Simulation summary

HSE06 run on Ba2CaH6 (Cmce) finished: calculated band gap = 3.36 eV
learned potential, on a structure that it relaxed and DFT didn't run on GdFeO3-type SmTiO3(100) surface finished: adsorption energy of N by a learned potential, on a structure that it relaxed and DFT didn't = -0.88 eV
r²SCANh run on Ba6SrAgSn8O24 (Amm2) finished: largest atomic moment = 0.42 μB, magnetisation = 0.02 T
r²SCAN+rVV10 run on Sc2TeS2 (Immm) finished: bulk modulus = 57 GPa
r2SCAN run on Sc6SeS5 (C2/m) finished: energy of formation = -2.06 eV per atom
r2SCAN run on CsRuIr2As3(001) surface (C2) finished: work function = 1.53 eV
r2SCAN run on PdHfO4 (P2/c), neutral O vacancy finished: change of the net moment by a vacancy = 0.00 μB
r²SCAN+rVV10 run on NaNdSe2 (R-3m) finished: volume = 26.9 Å³ per atom
HSE06 run on ZnBe2Te3 (Cc) finished: calculated least direct gap = 3.11 eV, calculated band gap with spin-orbit coupling = 2.44 eV, density = 5.29 g/cm³, energy above competing phases = 14 meV/atom
r2SCAN run on La3AsS3 (R3c), (10-10) surface finished: surface energy = 0.84 J/m²
r²SCAN+rVV10 run on defect chalcopyrite CdAl2Te4(101) surface finished: surface energy = 0.57 J/m²
r²SCAN+rVV10 run on NaGaTe2 (Fdd2), no spin finished: density = 4.62 g/cm³, cohesive energy = 2.98 eV/atom
r2SCAN run on Pd3AuBi2Sb6 (R-3), (10-11) surface finished: surface energy = 0.52 J/m²
a learned potential, in random cells that it relaxed and DFT didn't run on Y2Mg3Ge3O12 (I41/acd), pair: Mg Y finished: ordering energy by a learned potential, in cells that it relaxed and DFT didn't = 69 meV per atom
r²SCAN+U+rVV10 run on Mn13Ge2I24 (P-31c) finished: energy of formation = -0.68 eV per atom
r²SCAN+rVV10 run on ordered Cs0.5Rb0.5ScO2 (P4/nmm) finished: energy of formation = -2.96 eV per atom
HSE06 run on CsNd2CuSe4 (P2/m) (remark: 4f moments left out) finished: net moment = 0.00 μB per atom
HSE06 run on Nb2Mo3O14 (R-3m) finished: calculated band gap = 2.54 eV
r2SCAN run on AlF3 (Pnma) finished: volume = 9.9 Å³ per atom [observed: AlF3 (R-3c): volume = 10.90 Å³/atom (diffraction)]
r²SCAN+rVV10 run on Y2O2(O2) (C2/m) finished: density = 5.12 g/cm³, energy above competing phases = 36 meV/atom, cohesive energy = 6.61 eV/atom
a fit to the RPA's screening (on r²SCAN's bands) run on Cu3Sc2AlO6 (P63/mcm) finished: inverse range of the screening = 1.37 Å⁻¹
r2SCAN run on BiIn2O3F3 (P2/c) finished: shear modulus = 38 GPa, Young's modulus = 100 GPa
r2SCAN run on SrPtZn (Pnma) finished: net moment = 0.00 μB per atom
r²SCAN+U run on PdIn11W12O48 (Cm) finished: density = 8.28 g/cm³, energy above competing phases = 43 meV/atom